Computed values

Compound; Symmetry; System; experimental value; Method; Remark; Result
cesium oxide CsO; Immm; -; -; DFT (PBE); -; hole effective mass (harmonic mean over directions) 2.256 m_e
ScSbSeTe2; -; sheet, two layers, turned 180°, Te over Se; -; PBE+D3(BJ); doubtful; vacuum work function 5.64 eV
PbI2; -; sheet, two layers, turned 180°, I over a deeper I; -; revPBE+D3; -; bilayer binding energy 0.200 J/m2
FeCoB2; Amm2; -; -; PET-OMat-S (machine-learned potential); -; formation energy from the elements -0.36 eV per atom
copper rhodium nitride Cu3RhN; Pm-3m; -; -; BLYP; doubtful; "near-Fermi-level density of states (DOS, window half-width ≈ 0.4 eV) 0.706 states/eV per atom; degree of spin polarisation around E_F -17.39 %"
intermetallic CeCuSn; P6_3/mmc; -; saturation moment per atom = 0.3333 μB (in a saturating field, 5 K, VSM magnetisation at 80 kOe); DFT (PBEsol); -; magnetic moment per atom 0.31 μ_B/atom
NbWSe2S2; P3m1; 2 + 2 superlattice; -; PBE+D3(BJ); doubtful; near-Fermi-level density of states (DOS, window half-width ≈ 0.4 eV) 0.383 states/eV per atom
SiGe; Pmma; superlattice period 4 + 4; -; Tersoff (force field); -; cell volume per atom 21.3 Å3/atom